Calculated properties

formula; space group; case; theory; volume per atom [Å^3/atom]; expt.
BaSrCaPbSe₄; No. 1; -; PET-MAD-S 1.6+D3(BJ) (machine-learned potential); 30; -
SiO2; P21; -; PET-OMAD-S (machine-learned potential); 15; SiO2 (P3121): volume = 12.58 Å³/atom (diffraction)
LuAlB₂O₆; No. 148; (0001) biaxial strain, ε = +0.8%; HSE; 10; -
ScZrBi; No. 139; (110) biaxial strain, ε = -4.5%; MACE-MPA-0 (machine-learned potential); 23; -
In7As5Sb2; R3m; -; PET-OMAD-S+D3(BJ) (machine-learned potential); 29; -
Ba₂La₂CuAgO₈; No. 38; -; r²SCAN; 15; -
SnSiGeO₆; No. 1; (010) biaxial strain, ε = +1.6%; r²SCAN; 15; -
ordered Cd₀.₂₅Zn₀.₇₅S; No. 121; -; Stillinger-Weber (force field); 21; -
FeSeO; P21/c; at 20 GPa; GGA-PBEsol; 11; -
Ga3Al3N5P; Pmm2; -0.5% uniaxial strain along [010]; r²SCAN; 12; -
In₃Ga₄Sb₄As₃; No. 160; -; MACE-MPA-0 (machine-learned potential); 30; -
LiGaGeSe₄; No. 82; -; r²SCAN; 25; -